DFT results

## CdHgZnTe3 (space group Cm)
DFT (PBEsol) results
computed band gap: 0.2 eV

## PdAu2Sn (space group F-43m)
DFT (PBE) results
computed band gap: 0.0 eV

## ZrSnS2Se2 (space group P2/m), under biaxial strain of -1.5% in the (100) plane
PBE+D3(BJ) results
computed band gap: 0.0 eV

## LaYGa2O6 (space group P4/mmm)
HSE06@PBE results
computed band gap: 4.7 eV

## SnWO5 (space group Cc), under an applied pressure of 2 GPa
HSE06@PBE results
computed band gap: 3.4 eV

## Ca3GeS (space group Imma), -4.5% axial strain along [010] at fixed cross-section
HSE06@PBE results
computed band gap: 1.0 eV

## ordered Ge0.5Si2.5N4 (space group R-3m)
PBE0@PBE results
computed band gap: 4.5 eV

## LiMgIn2 (space group F-43m), under an applied pressure of 3 GPa
DFT (PBEsol) results
computed band gap: 0.0 eV

## ordered W0.5Mo0.5O3 (space group Pmm2), -0.75% [001] uniaxial strain
HSE06@PBE results
computed band gap: 1.8 eV

## ordered InAg2Cl2.5Br0.5 (space group P3m1)
DFT (PBE) results
computed band gap: 1.5 eV

## NaYSe2 (space group R-3m)
DFT (PBEsol) results
computed band gap: 1.8 eV

## Pb3ZrTi2O9 (space group P4mm), +1.5% biaxial strain in the (001) plane
B3LYP results
computed band gap: 3.4 eV

## beryllium (Be) (space group P4_2/mnm)
rVV10 results
computed band gap: 0.0 eV
experiment: Be (P63/mmc): band gap 0 eV (a metal, no gap)

## HgZn3S2Se2 (space group Amm2), +2% biaxial strain in the (010) plane
PBE0@PBE results
computed band gap: 2.3 eV

## BAl2N3 (space group I-4m2)
revPBE results
computed band gap: 3.0 eV

## Y2NiSiO6 (space group P4/mmm)
LAK results
computed band gap: 0.0 eV

## layered hexagonal scandium mononitride
DFT (PBEsol) results
computed band gap: 0.3 eV
experiment: ScN (rock salt, Fm-3m): band gap 1.2 eV (ARPES)

## ordered Mg2Ge0.5Si0.5O4 (space group P3m1), +1.6% [0001] uniaxial strain
HSE06@PBE results
computed band gap: 5.8 eV

## Mg2Si (space group Fm-3m)
GW (G0W0@PBE) results
computed band gap: 0.6 eV
experiment: band gap 0.77 eV (cubic)

## ordered NbS0.25Se1.75 (space group Pm)
r2SCAN+rVV10 results
computed band gap: 0.0 eV

## TiSSe, two-dimensional crystal, uniaxial strain εyy = +3%, y in-plane and ⊥ shortest lattice vector
DFT (r2SCAN) results
computed band gap: 0.0 eV

## Fe2PtPd (space group Cmmm), under an applied pressure of 2 GPa
LDA (VWN) results
computed band gap: 0.0 eV

## BaSiCO (space group P3m1), with the lattice vectors of EuSiCO
DFT (LDA) results
computed band gap: 0.0 eV

## HfMo2N3 (space group P-6m2), under biaxial strain of +1.2% in the (0001) plane
DFT (PBEsol) results
computed band gap: 0.0 eV

## rock-salt PbTe (space group Fm-3m)
DFT (PBEsol) results
computed band gap: 0.6 eV
experiment: band gap 0.3 eV (298 K)

## Cd3Mg4O7 (space group Imm2)
DFT (r2SCAN) results
computed band gap: 1.7 eV

## Ir2ZnB2 (space group I4/mmm), under biaxial strain of -1.2% in the (001) plane
SCAN results
computed band gap: 0.0 eV

## GeSe, sheet, +1.5% uniaxial strain along a shortest lattice vector
DFT (PBEsol) results
computed band gap: 0.9 eV

## NbSbBr (space group P3m1), under biaxial strain of +0.5% in the (0001) plane
vdW-DF-cx results
computed band gap: 0.0 eV

## TiSiO4 (space group I41md), -1.5% biaxial strain in the (100) plane
GLLB-SC results
computed band gap: 3.8 eV

## W2MoO9 (space group Cmmm), shear strain of +2.25% between the [100] and [010] directions
WC results
computed band gap: 0.3 eV

## CuIn4 (space group C2/m)
PW91 results
computed band gap: 0.0 eV